Calculated properties

r²SCAN run on Ba-Sc-Mg-Sn compound Ba₂ScMg₃Sn₄ (space group P4̄m2) finished: unscreened intraband plasma energy = 3.90 eV, minimum unscreened plasma energy over polarizations = 0.98 eV, lowest plasmon excitation energy = 11.15 eV, opaque-surface solar absorptance α_sol = 50 %, daylight transmittance of a 10 nm film = 27 %, width of the photon-energy range with hyperbolic dispersion = 0.74 eV
r2SCAN+rVV10 shifted to the HSE06 gap run on KSnH (space group P21/m) finished: long-wavelength limit of the optical refractive index n∞ = 2.85, ε_inf = 8.12, refractive index n (λ = 589 nm) = 3.42, double refraction at long wavelengths = 1.113, Δn at 589 nm = 2.037, threshold energy for direct absorption of 1 per micrometer = 0.92 eV
HSE run on strontium yttrium tantalum oxide (Sr₂YTaO₆) (space group Fm3̄m) finished: calculated minimum direct band gap = 5.05 eV, calculated band gap with SOC = 4.97 eV, calculated spin-orbit-corrected direct band-gap energy = 4.97 eV [experimental value: Sr2YTaO6 (P21/c): band gap 4.7 eV (powder, diffuse reflectance)]
r2SCAN+rVV10 run on ordered SnSe₁.₅S₀.₅ (space group Pmn2₁) finished: me*[100] = 0.32 m_0, b-axis electron effective mass = 0.32 m_0, me* along c = 0.43 m_0
r²SCAN run on Mg-Ir-Zn compound Mg₆Ir₂Zn (space group P4₂/mnm) finished: width of the photon-energy range with hyperbolic dispersion = 0.00 eV, average interband ε₂ between 800 and 2500 nm = 51
r²SCAN run on AsLaNiPdSb (space group P4/nmm) finished: average interband ε₂ between 800 and 2500 nm = 32
r²SCAN run on ErCr4Al8 (space group I4/mmm) finished: shortest Cr–Cr bond length = 2.59 Å, shortest Cr–Al bond length = 2.60 Å, shortest Al–Al bond length = 2.73 Å, shortest Er–Al bond length = 3.13 Å
r²SCAN run on Y12Fe6Sn (space group Im-3) finished: shortest Fe–Fe bond length = 2.18 Å, shortest Y–Fe bond length = 2.77 Å, shortest Y–Sn bond length = 3.49 Å
r2SCAN+rVV10 run on BaISbZn (space group R3̄m) finished: shortest Zn–Sb bond length = 2.76 Å, shortest Ba–I bond length = 3.38 Å
r2SCAN+rVV10 run on bismuth antimonide (BiSb) (space group R3m) finished: N(EF) with SOC = 0.03 per eV per atom
HSE run on PrRbSSe (space group R3m) (remark: 4f levels left out) finished: calculated minimum direct band gap = 3.33 eV
r²SCAN run on strontium nickel zirconium sulfide (Sr₂Ni₂ZrS₅) (space group C2/m) finished: cell volume per atom = 20.0 Å^3/atom
r2SCAN+U run on BH₂KMnO₉P₂ (space group P2₁/c) finished: me* = 0.55 m_0
r2SCAN shifted to the HSE06 gap run on Cl₃La₃O₇Si₂ (space group P2₁) finished: threshold energy for direct absorption of 1 per micrometer = 6.73 eV, calculated blueshift of the absorption onset from the bandgap = 0.24 eV, threshold energy for direct absorption of 10 per micrometer = 6.92 eV, α_direct at λ = 589 nm = 0.00 per μm, limiting efficiency of a 0.5-micrometre-thick solar cell based on the direct absorption spectrum = 0.0 %
r²SCAN run on La2ZnRhO6 (space group R-3) finished: average atomic basin volume of lanthanum from Bader analysis = 17.7 Å³, average atomic basin volume of zinc from Bader analysis = 8.0 Å³, average atomic basin volume of rhodium from Bader analysis = 10.5 Å³, average atomic basin volume of oxygen from Bader analysis = 11.6 Å³
r2SCAN+rVV10 run on ordered Ba₁.₅Ca₀.₅Pt (space group C2/m) finished: G = 6.9 GPa, E = 18.1 GPa, Poisson's ratio ν = 0.31, ρ_calc = 5.70 g/cc, hydrostatic bulk modulus = 13.8 GPa, universal anisotropy index (5G_V/GR + KV/KR − 6) = 1.8
r²SCAN run on nickel platinum germanide (NiPtGe₂) (space group P2₁/m) finished: C46 = -8.5 GPa
r²SCAN run on manganese aluminum silicide (Mn₄Al₁₃Si₄) (space group F4̄3m) finished: unscreened intraband plasma energy = 1.74 eV, lowest plasmon excitation energy = 18.32 eV, opaque-surface solar absorptance α_sol = 43 %, daylight transmittance of a 10 nm film = 16 %, average interband ε₂ between 800 and 2500 nm = 43
r²SCAN run on Mg-Ni-Au-Zn compound Mg₂Ni₂AuZn₅ (space group P4/mbm) finished: colour parameter L* = 83, CIELAB red-green coordinate a* = 4, CIELAB b* = 0.00, C* value in CIELAB color space = 4
r²SCAN run on zirconium lead oxide (Zr₆Pb₂O) (space group P4/mnc) finished: DOS at the Fermi level = 0.56 per eV per atom
r2SCAN + SOC run on Cs2CuAuF8 (space group Immm) finished: r²SCAN energy gap with spin-orbit interaction = 1.48 eV
r²SCAN run on Mo-Fe-Al compound MoFe₄Al₃ (space group P4/mmm) finished: Drude plasma frequency = 2.59 eV, √⟨v_F²⟩ = 2.41 ×10⁵ m/s, figure of merit ρ0λ = 19.6 ×10⁻¹⁶ Ω m², lowest Drude plasma frequency = 2.20 eV, largest intraband plasma frequency = 2.77 eV, ρλ product along the best axis = 18.1 ×10⁻¹⁶ Ω m²
r2SCAN+rVV10 run on C₁₃H₈N₂OTe (space group C2) finished: enthalpy of formation = 0.04 eV atom⁻¹
r²SCAN run on ordered La₂In₀.₅Al₀.₅ (space group C2/m) finished: C11 = 59.5 GPa, C12 = 20.4 GPa, C13 = 23.3 GPa, C22 = 65.2 GPa, C23 = 30.3 GPa, C33 = 76.1 GPa